Computed values

* monoclinic zinc tungstate, [100] axis strained uniaxially by -0.75%: DFT-PBEsol (remark: without LO-TO splitting) maximum zone-center phonon frequency (no LO-TO splitting) 881 cm-1; vs experiment: unstrained ZnWO4 (P2/c): highest zone-centre phonon = 906 cm⁻¹ (Raman spectroscopy)
* Ti4V2CN [No. 164]: PET-OMat-S (machine-learned potential) (remark: without LO-TO splitting) maximum zone-center phonon frequency (no LO-TO splitting) 631 cm-1
* Rb2PbO3 [No. 36], biaxial ε∥ = -1%, (001) plane: DFT-PBE distance from oxygen to the furthest atom in its first coordination sphere 2.228 Å, out-of-plane strain normal to (001) 0.387 %
* tellurium-I: DFT (LDA) lowest optical phonon frequency at Γ (imaginary shown as negative) 80.05 cm-1